Calculated properties

- Al3CuS4Te (No. 5): DFT-HSE06 computed minimum direct energy gap 2.58 eV, bandgap calculated with spin–orbit coupling (SOC) 2.47 eV
- magnesium telluride (No. 194): r2SCAN+rVV10 elastic shear modulus 30 GPa, Young's modulus 75 GPa
- Li2LaSiN3 (C2/m), (11-1) surface: DFT-r2SCAN ionization potential 2.18 eV
- wurtzite magnesium sulphide: r2SCAN+rVV10 magnetic moment per atom 0.00 μB per atom
- B20Er3Ho3Ta4 (No. 191): DFT (LDA) formation energy -0.82 eV per atom
- H4HgRb2 (No. 70): r2SCANh computed minimum direct energy gap 3.47 eV, bandgap calculated with spin–orbit coupling (SOC) 3.45 eV, ρ 4.06 g cm⁻³
- CsGaH3 (C2/m): DFT-r2SCAN formation energy -0.28 eV per atom
- (100) Sc2Se4Zn spinel surface: DFT-r2SCAN γ_surf 0.51 J/m²
- Ba2O7Sr2 (No. 51): r2SCAN+rVV10 cell volume per atom 15.8 Å3/atom
- Cu2HO3SSeY2 (No. 160): r2SCAN+D4 formation energy -2.09 eV per atom
- IO6Rb3Sr (No. 146): DFT-r2SCAN magnetic moment per atom 0.00 μB per atom
- Zn5In2Sn5N12 (Cm): TASK computed Eg,dir^TASK − Eg,fund^TASK 0.00 eV
- (001) Ni6Si6Y surface (No. 117): DFT-r2SCAN (remark: on (001), next to Si and Y) activation barrier Ea for dissociative adsorption of H2(g) calculated with the r2SCAN functional 0.62 eV, dissociation barrier of adsorbed H2 (r2SCAN) 0.81 eV, transition-state (TS) energy for H2 splitting at the r2SCAN level 0.62 eV, r2SCAN energy of H2 fragments coadsorbed on neighboring sites 0.53 eV
- Li2MnO4Sn (No. 76): r2SCAN+U ρ 4.99 g cm⁻³, energy above the convex hull of competing phases 27 meV atom⁻¹
- (11-1) O4PdSb surface (No. 14): the study of adsorption in BEEF-vdW (on RPBE's structures) BEEF-vdW uncertainty in the adsorption energy of OH 0.16 eV, BEEF-vdW uncertainty in the adsorption energy of OOH 0.33 eV, spread of the binding energy difference between adsorbed OH and OOH across the BEEF-vdW ensemble 0.19 eV
- Al17As35Ga18Ge2 (No. 1): DFT-HSE06 computed energy band gap 1.86 eV
- RhBe (Pm-3m), compare: elements: RPBE V0 (RPBE) 10.95 Å3/atom, RPBE enthalpy of formation ΔHf at 0 K -0.603 eV per atom
- Si3Zn2Zr3 (No. 51): DFT-r2SCAN cell volume per atom 16.9 Å3/atom
- δ-MoN (P63mc): DFT-PBEsol bulk modulus 367 GPa; vs experiment: bulk modulus = 335 GPa (hexagonal delta, powder, synchrotron XRD in diamond-anvil cell)
- Mo19Si5B16 (P-4m2): DFT-r2SCAN elastic shear modulus 179 GPa, Young's modulus 446 GPa
- Ge2O6Ti (No. 136): DFT-HSE06 computed energy band gap 3.31 eV
- tin sesquiselenide (No. 62): r2SCAN+rVV10 elastic shear modulus 15 GPa, Young's modulus 39 GPa
- As2GeNi2O12Te (No. 149): DFT-HSE06 maximum magnetic moment on an individual atom 1.79 μB, net magnetization 0.00 T, lowest energy among non-FM spin configurations, referenced to FM -3 meV per magnetic atom
- (001) O24Ti11Zr surface (No. 8), on: cation: DFT-r2SCAN energy of adsorption of H2O at a metal or metalloid ion site -0.73 eV, energy of adsorption of NH3 at a metal or metalloid ion site -0.91 eV, ΔΔE_ads(H2O − NH3) at a metal/metalloid ion site 0.18 eV
- Mg9P20PtSi10 (No. 82): DFT-HSE06 computed energy band gap 1.31 eV
- Ga2MgTe4 (No. 82): HSE06 with spin-orbit coupling where it matters, averaged at 300 K, over all directions HSE06 mean hole effective mass mh* 0.66 m_e
- V3W2Re2Os2Al (I4/mmm), (001) surface: DFT-r2SCAN γ_surf 3.26 J/m²
- NNbO7Rb4Sr2Zr (No. 7): DFT-r2SCAN ε∞ (r2SCAN) 3.71
- Cd2HgNa2Te4 (No. 15): DFT-r2SCAN formation energy -0.65 eV per atom
- MoO6Y3 (No. 148): r2SCAN+U ρ 5.35 g cm⁻³, energy above the convex hull of competing phases -6 meV atom⁻¹
- Be3Cu2Mg (No. 191): DFT-r2SCAN formation energy -0.07 eV per atom
- Sc4Ti2Cu8Be12Zn3 (I4/mmm), (101) surface: DFT-r2SCAN γ_surf 2.06 J/m²